Calculated properties

| formula | space group | case | theory | remark | result | measured |
|---|---|---|---|---|---|---|
| K2CdSiSe4 | No. 82 | uniaxial strain ∥ [110]: +0.5% | PBE | - | mean atomic volume 31.2 Å^3/atom | - |
| ordered Si0.5Ge0.5 | No. 8 | +1.6% biaxial strain in (001), no Poisson relaxation | PBE | - | strain-induced change in total energy 6.376 meV per atom; average of the two in-plane principal stresses (tension taken as positive) 2.833 GPa | - |
| galena (lead monosulfide) | - | - | PET-OMat-S (machine-learned potential) | - | polycrystalline longitudinal elastic wave velocity vl 3.385 km s⁻¹; transverse acoustic velocity vT in polycrystalline form 1.892 km s⁻¹; θD^el 208.9 K | longitudinal speed of sound 3.75 km/s (298 K), transverse speed of sound 1900 m/s (300 K, ultrasonic pulse-echo), Debye temperature 229 K (rock salt, 300 K) |
| NbW2SnSi5 | No. 8 | - | PET-OMat-S (machine-learned potential) | without LO-TO splitting | maximum zone-center phonon frequency (no LO-TO splitting) 393 cm-1 | - |
| HfN (hafnium(III) nitride) | No. 194 | - | LDA | - | mean atomic volume 11.1 Å^3/atom | HfN (Fm-3m): volume 11.53 Å³/atom (diffraction) |
| In4B4As3Sb5 | No. 25 | uniaxial strain ∥ [100]: +0.75% | r2SCAN | - | distance from Sb to its farthest first-shell neighbor 2.363 Å; mean lateral strain ε_lat -0.217 % | - |
| TaC | F-43m | - | PBEsol | - | B0 237 GPa | TaC (Fm-3m): bulk modulus 330 GPa |
| RbYOTe | No. 25 | - | PBEsol | - | mean atomic volume 32.6 Å^3/atom | - |
| A15 triniobium germanide | - | -2% equibiaxial strain in (110) | RPBE | - | mean density of states in a window of roughly ±0.2 eV centred on EF 1.272 states/eV per atom | - |
| AgSe | Fm-3m | - | LDA | - | cell length a 5.353 Å; volumetric mass density 8.093 g/cc; ⟨dNN⟩ 2.676 Å; minimum nearest-neighbour distance for Ag 2.676 Å | - |
| IrPt2Ni5Si8 | No. 6 | - | PBEsol | - | d_min(Ni–first shell) 2.247 Å; distance from Ni to its farthest first-shell neighbor 2.778 Å | - |
| CdHgBr2I2 | No. 115 | - | HSE06@PBE | - | calculated band-gap energy 2.13 eV | - |
| PdSe | P42/m | +3% biaxial strain in the (001) plane | PET-OMAD-S (machine-learned potential) | - | mean atomic volume 20.0 Å^3/atom | unstrained PdSe (P42/mbc): volume 19.50 Å³/atom (153 K, diffraction) |
| VSe2 (vanadium(IV) selenide) | No. 205 | - | SevenNet-l3i5 (machine-learned potential) | doubtful: it includes the strain energy of another functional's geometry | ΔE vs. 1T structure 175.8 meV per atom | - |
| LaLuAl2O6 | No. 121 | - | PBE | - | calculated band-gap energy 3.86 eV | - |
| wurtzite lithium chloride | - | - | LDA | - | CBM effective mass 0.51 m_0 | - |
| La2BiAlO6 | No. 12 | - | r2SCAN | - | hole conductivity effective mass (directional harmonic mean) 1.976 m_0 | - |
| AlB5As6 | No. 189 | - | GFN1-xTB (tight binding) | doubtful: it relaxed to a cell whose proportions differ from the given one's by over 8% | frequency of the lowest Γ-point optical mode (negative values denote imaginary frequencies) -262.9 cm-1 | - |
| Li2TaNbO6 | No. 148 | uniaxial strain ∥ [0001]: -1.2% | PBEsol | - | calculated band-gap energy 2.85 eV | - |
| CdMnTi2O6 | No. 146 | - | PBE | - | cell length a 5.225 Å; lattice constant c 14.62 Å; volumetric mass density 5.176 g/cc; ⟨dNN⟩ 1.946 Å; d_min(Ti–first shell) 1.884 Å; distance from Ti to its farthest first-shell neighbor 2.126 Å | - |
| Cd2PbSnS4 | No. 65 | - | PBE | - | mean density of states in a window of roughly ±0.2 eV centred on EF 0.169 states/eV per atom | - |
| HfPtS4 | No. 10 | uniaxial strain ∥ [001]: -0.8% | rev-vdW-DF2 | - | CBM effective mass 0.43 m_0 | - |
| wurtzite gallium(III) antimonide | No. 186 | 0.5 GPa | PBE | - | calculated band-gap energy 0.00 eV | GaSb (P63mc): band gap 0.84 eV (nanostructure, monochromated valence EELS onset) |
| CaHgGeSb2 | No. 187 | -1.6% equibiaxial strain in (0001) | r2SCAN | - | mean atomic volume 31.2 Å^3/atom | - |